At the TASK level, YIn2AlN4 in Cmmm shows a conduction-band effective mass of 0.15 mₑ.

At the MACE-MPA-0+D3(BJ) (machine-learned potential) level, ScZnPO in R-3m shows a bulk modulus B of 121 GPa.

At the DD-RSH-CAM level, SrZnO2 in #166 (under 3 GPa) shows a calculated bandgap of 5.62 eV. Experiment gives SrZnO2 (Pnma) a band gap of 3.95 eV (nanostructure, optical absorption edge).

According to DFT (r2SCAN), YRh2PtB in #123 (cell parameters taken from LaRh2PtB) has a calculated bandgap of 0.00 eV.

At the hybrid DFT (HSE06) level, LaTiO in P4/nmm shows an isotropic aggregate VS of 3.146 km s⁻¹ and a Debye temperature from elastic wave velocities of 398.0 K.

At the PET-MAD-S 1.6 (machine-learned potential) level, Ti2Rh in I4/mmm (-1% biaxial strain in the (100) plane) (remark: without LO-TO splitting) shows a highest phonon wavenumber at q = 0 (without LO–TO splitting) of 338 cm⁻¹.

At the r2SCAN-L level, Cs3RbAu2P2 in Pm shows a volume of 34.1 Å^3/atom.

At the DFT (r2SCAN) level, GaPTe3Se in #1 shows a frequency of the highest optical mode at Γ in the computed cell of 404.3 cm⁻¹.

At the SCAN level, TiAgAl5 in #123 shows a density of electronic states g(E) within roughly 0.2 eV on either side of the Fermi level of 0.381 states/eV per atom.

At the DFT (r2SCAN) level, ordered In0.25Ga0.5Al0.25Sb0.25As0.75 in #38 shows a volume of 25.7 Å^3/atom.

At the DFT (r2SCAN) level, Mg2Hg5Te7 in #160 (remark: without LO-TO splitting) shows a highest phonon wavenumber at q = 0 (without LO–TO splitting) of 266 cm⁻¹.

According to PET-OMAD-S (machine-learned potential), In2Al2PBi3 in #160 has a lowest zone-center optical phonon frequency (negative if imaginary) of 22.42 cm⁻¹.

At the DFT (LDA) level, Al3PAsSb in #44 shows a calculated Eg (direct) of 1.153 eV.

At the PET-OMAD-S (machine-learned potential) level, TiRuNiAl in #99 shows a bulk modulus B of 182 GPa.

At the hybrid DFT (HSE06) level, Hf2CuAl in #38 shows a density of electronic states g(E) within roughly 0.2 eV on either side of the Fermi level of 0.683 states/eV per atom and a Fermi-surface average of vF of 4.065 10⁵ m/s.

According to r2SCAN+SOC, Cs4Cu3Ag in #25 has an E_f of 0.28 eV per atom.

At the DFT (r2SCAN) level, Au3SbSe4 in #121 shows a density ρ of 7.912 g cm⁻³, a mean nearest-neighbour distance of 2.589 Å, a cell length a of 6.011 Å, a c-axis length of 11.95 Å and a mean bond length at the Au site for 4-fold coordination of 2.583 Å.

At the DFT-PBEsol level, CaSn3Se4 in #221 (remark: doubtful) shows a mixing enthalpy with respect to Fm-3m SnSe and Fm-3m CaSe of -2.984 meV per atom.

According to DFT-PBEsol, TaWC in #8 has a volume of 12.9 Å^3/atom.

According to DFT (r2SCAN), NaLa2NbO6 in #146 has a hole effective mass mh* harmonically averaged over directions of 2.761 mₑ.

According to DFT-PBEsol, Sr2AuP in Fm-3m (remark: doubtful: two programs disagree under PBEsol) has a static εr of 42.8.

According to DFT (r2SCAN), RuMo3CN in #44 has a calculated bandgap of 0.00 eV.

At the DFT (r2SCAN) level, Mg2Pb3 in #166 (+3.6% shear deformation between [0001] and [11-20]) (remark: doubtful) shows a density of electronic states g(E) within roughly 0.2 eV on either side of the Fermi level of 0.448 states/eV per atom.

At the hybrid DFT (HSE06) level, GaAlO2 in R-3m (-2.4% uniaxial strain along [1-100]) shows a volume of 10.1 Å^3/atom.